First-principles data

HSE06 hybrid DFT run on scandium(III) fluoride (Pm-3m, #221) finished: atomic volume = 16 Å³/atom [experiment: volume 16.15 Å³/atom (300 K, diffraction)]
r²SCAN+D4 run on NH4Cl (P-43m) finished: atomic volume = 9 Å³/atom
AM05 run on zircon-type thulium(III) phosphate finished: atomic volume = 12 Å³/atom [experiment: volume 11.62 Å³/atom (diffraction)]
revPBE run on orthorhombic diantimony triselenide (remark: it relaxed far from the starting structure) finished: atomic volume = 41 Å³/atom [experiment: volume 27.09 Å³/atom (diffraction)]
SCAN run on monoammonium arsenate (I-42d, #122) finished: atomic volume = 9 Å³/atom [experiment: volume 9.53 Å³/atom (diffraction)]
r²SCAN0 run on BaTm2ZnO5 (Pnma) finished: atomic volume = 13 Å³/atom [experiment: volume 13.57 Å³/atom (diffraction)]
BLYP run on dinickel orthosilicate (Fd-3m, #227) finished: atomic volume = 10 Å³/atom [experiment: volume 9.30 Å³/atom (293 K, diffraction)]
revPBE run on NdAlO3 (R-3c) finished: atomic volume = 11 Å³/atom [experiment: volume 10.69 Å³/atom (diffraction)]